rhombohedral KNbO3 ([1-100] axis strained by +1.5%, remaining dimensions unchanged) was studied in r2SCAN meta-GGA, where its strain energy equals 2.035 meV atom⁻¹ and its uniaxial stress (+ tensile, − compressive) equals 3.273 GPa.
In2AlP2As [Cm, monoclinic] was studied in AK13, where its effective mass of electrons equals 0.17 m0.
Within r2SCAN meta-GGA, PtIrAl2 [Fm-3m, cubic] is found to have a V/N of 14 A^3/atom.
Within r2SCAN-L, AlB2P2As [I-4m2, tetragonal] (+1% (001) biaxial strain) is found to have a strain energy of 2.120 meV atom⁻¹ and an average in-plane stress (σxx + σyy)/2 (tensile > 0) of 2.338 GPa.
Ni2PtSe6 [R-3, rhombohedral] was studied in r2SCAN+rVV10, where its N(E) within ~0.4 eV of EF equals 0.396 states/eV per atom and its ΔH_mix relative to NiSe2 (P-3m1) and PtSe2 (P-3m1) equals 8.610 meV atom⁻¹.
MgHgSn2P4 [I-4] was studied in LMBJ, where its orientationally averaged effective hole mass (harmonic average) equals 0.320 m0.
Ag2CO3 [P21/m, monoclinic] (-0.75% (010) biaxial strain) was studied in r2SCAN meta-GGA, where its length of lattice vector a equals 3.156 angstrom, its b-axis lattice constant equals 9.706 angstrom, its c equals 4.866 angstrom, its density equals 6.155 g/cm3, its nearest-neighbor distance averaged over all atoms equals 1.596 angstrom and its distance from oxygen to the closest atom in its first coordination shell equals 1.283 angstrom. Experiment gives Ag2CO3 (P21/m) a = 4.852, b = 9.549, c = 3.254 Å (295 K, synchrotron X-ray powder diffraction, on the paper's own axes). Experiment gives unstrained Ag2CO3 (P21/m) a density of 6077 kg/m³ (298 K).
Sb4O7 [P-1, triclinic] was studied in HSE06 hybrid DFT, where its bulk elastic modulus equals 45 GPa.
Within DFT (PBEsol), Au2ZnCl4 [I-4] is found to have a formation energy from the elements of -0.4 eV/atom.
Within r2SCAN meta-GGA, ThCr2Si2-type SmIr2Si2 is found to have a net magnetic moment μ of 1.1 μ_B/atom.
Within r2SCAN meta-GGA, Ti4Pd3PtGe4 [P-43m, cubic] is found to have a density of 7.954 g/cm3, a nearest-neighbor distance averaged over all atoms of 2.563 angstrom, a length of lattice vector a of 5.925 angstrom, an average distance d_avg from Pt to the 8 nearest atoms of 2.573 angstrom and an average distance d_avg from Pd to the 8 nearest atoms of 2.563 angstrom.
Within vdW-DF-cx, Si2C [I-4m2, tetragonal] is found to have a V/N of 13 A^3/atom.
Within PET-MAD-S 1.6 (machine-learned potential), InBAl3N5 [R3m, rhombohedral] (remark: doubtful: the cell is unstable against strain in DFT) is found to have a single-crystal elastic constant C11 of 214.9 GPa, a single-crystal elastic constant C12 of 232.2 GPa, a single-crystal elastic constant C13 of 94.79 GPa, a single-crystal elastic constant C33 of 494.4 GPa and a single-crystal elastic constant C44 of 75.60 GPa.
Within r2SCAN+D3(BJ), Cu2CdCl4 [P-42m, tetragonal] is found to have a V/N of 23 A^3/atom.
Within PET-OMat-S (machine-learned potential), MnInAl2 [I4/mmm, tetragonal] is found to have a Hill-averaged shear modulus GH of 32.81 GPa, an E_Hill of 88.47 GPa, a single-crystal elastic constant C11 of 137.7 GPa, a single-crystal elastic constant C12 of 96.54 GPa, a single-crystal elastic constant C13 of 56.47 GPa and a single-crystal elastic constant C33 of 180.3 GPa.
Within HSE06 hybrid DFT, ordered Sn0.5Ge0.5Te [Pm, monoclinic] (remark: doubtful) is found to have a calculated band-gap energy of 0.3 eV.